Calculated properties

[r2SCAN] thenardite (Na2SO4) [Fddd], on the r2SCAN+D4 structure (remark: of the electrons alone, at long wavelengths): RI = 1.48, optical anisotropy Δn = 0.0147; vs measured: refractive index 1.477 (thenardite, at 589 nm), size of the birefringence 0.013 (thenardite)
[r2SCAN with independent particles and HSE06's gap, where absorption reaches 1 per μm] 3R-silver indium oxide, r2SCAN-optimized structure (remark: by direct transitions alone, 1.90 eV above the indirect gap): theoretical optical band gap = 3.52 eV; vs measured: band gap 1.92 eV (α, delafossite)
[HSEsol] cubic pyrochlore Cd2Re2O7: lattice parameter along the a axis = 10.131 angstrom; vs measured: a = 10.226 Å (Ca2Nb2O7 type, 298 K)
[rVV10] siderite (FeCO3) [R-3c]: local spin moment on Fe = 3.35 μ_B; vs measured: ordered moment 5 μB (calcite type, for Fe, neutron diffraction)
[revPBE+D3] rutile ruthenium(IV) oxide: local spin moment on Ru = 0.00 μ_B
[HSEsol] LiCaAlF6 [P-31c]: lattice parameter along the a axis = 4.963 angstrom, lattice parameter c = 9.605 angstrom; vs measured: a = 5.008, c = 9.643 Å
[rVV10] orthorhombic EuGa2Se4 [Fddd, no. 70]: atomic volume = 26.9 A^3/atom; vs measured: volume 26.18 Å³/atom (diffraction)
[PBEsol] BaV6O11 [P63/mmc]: local spin moment on V = 1.08 μ_B
[r2SCAN] CdI2-type cobalt bromide: formation enthalpy = -0.65 eV atom⁻¹; vs measured: formation enthalpy -55.5 kcal/mol (298 K)
[PBEsol] trigonal TlAgSe2 [P-31m, no. 162]: atomic volume = 27.3 A^3/atom; vs measured: volume 28.01 Å³/atom (diffraction)
[revPBE] chalcopyrite CuInSe2 [I-42d]: lattice parameter along the a axis = 5.924 angstrom, lattice parameter c = 11.921 angstrom; vs measured: a = 5.79, c = 11.62 Å (chalcopyrite)
[BEEF-vdW] trigonal cesium hexafluorohafnate [P-3m1, no. 164]: formation enthalpy = -3.61 eV atom⁻¹
[RPBE] hexagonal Sc3In [P63/mmc]: local spin moment on Sc = 0.38 μ_B; vs measured: ordered moment 0.066 μB (for Sc, magnetisation)
[r2SCAN+rVV10] orthorhombic CsYCdSe3 [Cmcm, no. 63]: theoretical smallest direct band-gap energy Eg,dir = 2.68 eV; vs measured: optical gap 2.54 eV (for light along the 11.1 Å axis, at an unstated temperature, by optical absorption, on a single crystal)
[r2SCAN] KLuW2O8 [C2/c] (remark: the highest of several in any direction): LO phonon frequency at Γ = 944 1/cm
[optB88-vdW] Eu3In2P4 [Pnnm]: formation enthalpy = -0.94 eV atom⁻¹